Computed values

L12 Pt3Ag [Pm-3m, cubic], +1.6% uniaxial strain along [001] | rVV10 | cell volume per atom 17 A^3/atom [measured: unstrained Pt3Ag (Pm-3m): volume = 14.83 Å³/atom (diffraction)]
Mg2Zn3Al [R-3m, rhombohedral] | r2SCAN meta-GGA | density of states within about 0.2 eV of the Fermi energy 0.303 states/eV per atom